First-principles data

Task: estimate the LMBJ result for TlSe-type InGaSe2 [No. 140].
Answer: computed smallest direct gap 0.288 eV

Q: What does r²SCAN give for orthorhombic SrCaO2 [No. 62]?
A: The computed smallest direct gap is 3.687 eV.

Task: estimate the DD-PBE0+SOC result for rhombohedral YWN3 [No. 161] (uniaxial strain ∥ [11-20]: -1%).
Answer: computed smallest direct gap 2.052 eV

Task: estimate the PBEsol result for orthorhombic Mg3S2Se [No. 71].
Answer: computed smallest direct gap 2.252 eV

Q: What does MS0 give for monoclinic NaSr2LaTe4 [No. 10]?
A: The computed smallest direct gap is 1.473 eV.

Q: What does optPBE-vdW give for trigonal MgHg2Zn3Te6 [No. 156] (remark: doubtful: the gap is so narrow that the bands may be crossed or inverted)?
A: The computed smallest direct gap is 0.104 eV.

As measured, unstrained ZnSnO3 (R3c) has a band gap of 3.4 eV.
Task: estimate the LDA result for LiNbO3-type ZnSnO3 (uniaxial strain ∥ [1-100]: +4.5%).
Answer: computed smallest direct gap 1.197 eV

Task: estimate the LDA result for monoclinic Mg2SnGeO6 [No. 12].
Answer: computed smallest direct gap 2.410 eV

Task: estimate the RS-DDH result for CdZnTe2 [Pmm2] (+2% biaxial strain in the (001) plane).
Answer: computed smallest direct gap 1.601 eV

Q: What does HSE06 give for hexagonal NaAlAsH [No. 186] (P = 12 GPa)?
A: The computed smallest direct gap is 3.697 eV.

Q: What does revTPSS give for triclinic MgBeSn2P2As2 [No. 1] (+2% (001) biaxial strain)?
A: The computed smallest direct gap is 0.874 eV.

Task: estimate the GW (G0W0 from PBE) result for tetragonal Ca2SSe [No. 115].
Answer: computed smallest direct gap 4.641 eV

Q: What does r2SCAN0 give for MgHg2ZnTe4 [P3m1] (on the lattice of CdHg2ZnTe4)?
A: The computed smallest direct gap is 1.708 eV.

Task: estimate the LDA result for rhombohedral In6WO12 [No. 148].
Answer: computed smallest direct gap 2.101 eV

Q: What does ωB97X give for Th4N4BrCl3 [I4mm]?
A: The computed smallest direct gap is 8.798 eV.

Task: estimate the HISS result for tetragonal AcCuOTe [No. 129].
Answer: computed smallest direct gap 2.583 eV

Task: estimate the QSGW result for hexagonal LiSrAs [No. 187] (keeping the LiSrP lattice).
Answer: computed smallest direct gap 2.076 eV

Task: estimate the HSE12s result for tetragonal LaAg2GaS4 [No. 82].
Answer: computed smallest direct gap 2.947 eV, hole mass (harmonic mean over directions) 1.633 m_e, shear modulus (Hill average) 9.85 GPa, Young's modulus (Hill average) 27.79 GPa, elastic constant C11 58.55 GPa and elastic constant C12 44.09 GPa

As measured, unstrained LiNbO3 (R3c) has a smallest direct gap of 3.8 eV (single crystal, optical absorption).
Q: What does M06-SX give for ilmenite-type LiNbO3 [R-3] (+1% biaxial strain in the (11-20) plane)?
A: The computed smallest direct gap is 6.216 eV.

Measurements on GaP (P63mc) find a band gap of 2.19 eV (nanostructure, film, 10 K, photoluminescence excitation).
Task: estimate the HSE06 result for wurtzite GaP [P63mc] (at 1.5 GPa).
Answer: computed smallest direct gap 2.252 eV

Q: What does HSE06 give for trigonal BaVSbO6 [No. 149]?
A: The computed smallest direct gap is 3.128 eV.

Q: What does HSE06 give for orthorhombic In4GaBP6 [No. 21] (keeping the In4GaBAs6 lattice)?
A: The computed smallest direct gap is 0.804 eV.

Task: estimate the r²SCAN result for cubic NaRa2O6Br [No. 225] (keeping the NaRa2O6I lattice).
Answer: computed smallest direct gap 1.212 eV

Task: estimate the HSE06 result for orthorhombic Ca5SSe4 [No. 71].
Answer: computed smallest direct gap 3.344 eV

Q: What does DSH give for trigonal ZrHf2SSe5 [No. 156]?
A: The computed smallest direct gap is 1.849 eV.

Task: estimate the EV93 result for rhombohedral Ag4LiI5 [No. 166].
Answer: computed smallest direct gap 1.635 eV

Task: estimate the HSE06 result for hexagonal CsLaTe2 [No. 194].
Answer: computed smallest direct gap 2.801 eV

Task: estimate the HSE06 result for trigonal CsNaMg2Sb2 [No. 164].
Answer: computed smallest direct gap 1.936 eV, hole mass (harmonic mean over directions) 0.705 m_e, shear modulus (Hill average) 15.72 GPa, Young's modulus (Hill average) 38.75 GPa, elastic constant C11 58.12 GPa and elastic constant C12 18.04 GPa

Task: estimate the HSE06 result for B3PAsSb [P3m1] (-2.25% biaxial strain in the (0001) plane).
Answer: computed smallest direct gap 2.610 eV, energy relative to the unstrained cell 17.12 meV/atom and mean in-plane stress, positive in tension -8.825 GPa

Q: What does B3LYP give for InAlPSb [P3m1]?
A: The computed smallest direct gap is 1.062 eV.

When GaTe (P63/mmc) is measured, the smallest direct gap is 1.45 eV (film, optical transmission).
Task: estimate the HSE06+D3 result for hexagonal GaTe [P63/mmc] (+2.4% uniaxial strain along [1-100]).
Answer: computed smallest direct gap 1.242 eV, energy relative to the unstrained cell 3.758 meV/atom and uniaxial stress, positive in tension 1.645 GPa

Q: What does optB88-vdW give for monoclinic Al2SSe2 [No. 9] (keeping the Ga2SSe2 lattice)?
A: The computed smallest direct gap is 2.581 eV.